Within r2SCAN, PdTe2 (P-3m1) (-1.5% uniaxial strain along [11-20]) is found to have an average volume per atom of 25.0 A^3/atom. Experiment gives unstrained PdTe2 (P-3m1) a volume of 23.90 Å³/atom (113 K, diffraction).